Compound  Space group  Case  Theory  Remark  Computed direct band gap [eV]  measured
Cs2Se (dicesium selenide)  P63/mmc, #194  at 0.5 GPa  HSE06@PBE  -  2.866  -
CuLiO2  C2/m, #12  -  GW (G₀W₀@LDA)  -  2.048  -
B1 strontium monoselenide  -  +2.4% uniaxial strain along [001]  revPBE  -  2.808  unstrained SrSe (NaCl type, Fm-3m): smallest direct gap 4.47 eV (single crystal, 2 K, direct gap at X point)
BiAgPCl  Pmn21, #31  +1.5% uniaxial strain along [100]  r2SCAN+rVV10  -  0.763  -
GeSi3O8  P3  at 1.5 GPa  GLLB-SC  -  8.498  -
Sr2ZrTiO6  I4/m  -  HSE03  -  3.957  -
Ge9Si  I-4m2, #119  +1.2% biaxial strain in the (001) plane  DFT (PBEsol)  doubtful: the gap is so narrow that the bands may be crossed or inverted  0.044  -
SnO2 (tin(IV) oxide)  P42/nmc, #137  -  HSE06 hybrid DFT  -  2.830  SnO2 (P42/mnm): band gap 3.7 eV (n-type)
NaBiS2 (sodium bismuth disulfide)  I41/amd, #141  +3% biaxial strain in the (001) plane  r2SCAN meta-GGA  -  1.201  NaBiS2 (alloy, Fm-3m): band gap 1.4 eV (nanostructure, optical absorption)
NbTaO5  C2/m, #12  -  HSE06@PBE  -  3.663  -
Mo2W2Se7Te  P3m1, #156  -  DFT (PBE)  -  0.864  -
rutile (titanium(IV) oxide)  -  -1.5% biaxial strain in the (100) plane  DFT (PBEsol)  -  1.902  unstrained TiO2 (rutile, P42/mnm): smallest direct gap 3.2 eV
MgSiN2 (magnesium silicon nitride)  P3m1, #156  -  GW (G₀W₀@LDA)  -  2.930  MgSiN2 (Pna21): smallest direct gap 6.35 eV (film, optical transmittance)
w-aluminium nitride  -  on the lattice of GaN  mBJ  -  4.364  unstrained AlN (2H, P63mc): band gap 6.05 eV (direct)
Y3TaO7  Cmme  -  HSE06@PBE  -  3.689  -
PbZrO3 (lead(II) zirconate)  Amm2, #38  +2.4% biaxial strain in the (001) plane, other dimensions held  HSEsol  -  3.902  -
wurtzite gallium monophosphide  P63mc, #186  +3.6% shear strain between [11-20] and [0001]  GW (G₀W₀@PBE)  -  1.959  GaP (wurtzite, P63mc): band gap 2.13 eV (nanostructure, 4 K)
SnMgSiO5  Amm2, #38  -  r2SCAN+SOC  -  3.295  -
LaLuO3 (lanthanum lutetium oxide)  R-3c, #167  -  HSE06 hybrid DFT  -  5.668  LaLuO3 (Pnma): optical gap 5.6 eV (at an unstated temperature, on a single crystal)
HgCd2Mg2Se5  P3m1, #156  -  HSE06@PBE  -  0.993  -
GeSi2N4  P21/m, #11  -1.5% biaxial strain in the (001) plane  HSE06@PBE  -  5.445  -
Zn2CdMgO4  P3m1, #156  -0.5% biaxial strain in the (0001) plane  HSE06@PBE  -  1.828  -
Li4TiO4  Cmcm  -0.5% uniaxial strain along [001]  DFT-LDA  -  4.543  -
InScN2  R-3m, #166  +2% biaxial strain in the (0001) plane  GW (G₀W₀@PBE)  -  2.925  -